Ag2HgGeSe4 [I-4]
functional: r2SCAN+rVV10
volume per atom: 26.2 Å³ per atom

orthorhombic Ti2ZnN [Cmcm]
functional: r2SCAN+rVV10
volume per atom: 12.5 Å³ per atom

tetragonal ordered In0.5Al0.5N [I-42d]
functional: r2SCAN meta-GGA
volume per atom: 12.7 Å³ per atom

orthorhombic SrNb2O6 [C2221]
functional: r2SCAN meta-GGA
volume per atom: 13.1 Å³ per atom
observed: SrNb2O6 (P21/c): volume 13.18 Å³/atom (diffraction)

tetragonal KInSe2 [I-42d]
functional: r2SCAN meta-GGA
volume per atom: 32.7 Å³ per atom
observed: KInSe2 (C2/c): volume 31.17 Å³/atom (diffraction)

HgSn2As2 [R-3m]
functional: r2SCAN+rVV10
volume per atom: 25.4 Å³ per atom

triclinic Nd6TaO12 [P-1]
functional: r2SCAN meta-GGA
volume per atom: 15.2 Å³ per atom

tetragonal Li2PbGeO4 [I-42m]
functional: r2SCAN meta-GGA
volume per atom: 12.1 Å³ per atom